Calculated properties

We ran DFT-r2SCAN on iseite (Mn2Mo3O8) and found that its mean atomic volume is 11 Å³/atom. In the lab, Mn2Mo3O8 (P63mc) shows a volume of 11.48 Å³/atom (293 K, diffraction).

When CrSO3 (space group Pnma, no. 62) is calculated with DFT-PBE, the mean atomic volume is 13 Å³/atom.

When Cs2NiP2 (space group Cmcm, no. 63) is calculated with DFT-r2SCAN, the mean atomic volume is 30 Å³/atom.

We ran DFT-r2SCAN on Tl2Cu2TiS4 (space group P42/mcm) and found that its mean atomic volume is 22 Å³/atom.

When CaAlOsO5 (space group C2/c, no. 15) is calculated with DFT-r2SCAN, the mean atomic volume is 12 Å³/atom.

We ran DFT-HSE06 on Sr2PN3 (space group Cm, no. 8) and found that its mean atomic volume is 15 Å³/atom.

When CuMnO(PO4) (space group C2/c, no. 15) is calculated with DFT-r2SCAN, the mean atomic volume is 11 Å³/atom.

We ran DFT-r2SCAN on ScMgSi (space group P-62m) and found that its mean atomic volume is 19 Å³/atom.

When LiHoF4 (space group I4_1/a, no. 88) is calculated with r2SCAN+rVV10, the mean atomic volume is 12 Å³/atom.

We ran r2SCAN+U on Ti7O9 (space group C2/m, no. 12) and found that its mean atomic volume is 11 Å³/atom.

When Cs2CuFeO4 (space group I-4, no. 82) is calculated with r2SCAN+U, the mean atomic volume is 18 Å³/atom.

We ran DFT-r2SCAN on Sc2NiH9 (space group Immm, no. 71) and found that its mean atomic volume is 6 Å³/atom.

When Na3GaSiO5 (space group Pna2_1, no. 33) is calculated with DFT-r2SCAN, the mean atomic volume is 13 Å³/atom.

When LaSb(BO3)2 (space group P-1) is calculated with DFT-PBE, the mean atomic volume is 14 Å³/atom.

We ran r2SCAN+D4 on NH4HPCl3 (space group P-1, no. 2) and found that its mean atomic volume is 15 Å³/atom.

We ran DFT-r2SCAN on Rb3InHfO5 (space group C2/m, no. 12) and found that its mean atomic volume is 16 Å³/atom.

When FeSeS (space group P2_13, no. 198) is calculated with DFT-r2SCAN, the mean atomic volume is 15 Å³/atom.

When Ba3Zr3O6(BO3)2 (space group P-62m, no. 189) is calculated with DFT-r2SCAN, the mean atomic volume is 14 Å³/atom.

We ran DFT-r2SCAN on KNiSn3 (space group Pm-3m, no. 221) and found that its mean atomic volume is 26 Å³/atom.

We ran DFT-r2SCAN on MnFe2S4 (space group I-4) and found that its mean atomic volume is 21 Å³/atom.

When Mn2FeO3F (space group Ima2, no. 46) is calculated with r2SCAN+U+rVV10, the mean atomic volume is 12 Å³/atom.

When CeAc3O6 (space group P3m1, no. 156) is calculated with DFT-r2SCAN, the mean atomic volume is 18 Å³/atom.

When Ca5Sb3 (space group P6_3/mcm, no. 193) is calculated with DFT-PBE, the mean atomic volume is 31 Å³/atom. Experiment gives Ca5Sb3 (P63/mcm) a volume of 31.02 Å³/atom (diffraction).

When CrSCl (space group I4_1md, no. 109) is calculated with DFT-PBE, the mean atomic volume is 20 Å³/atom.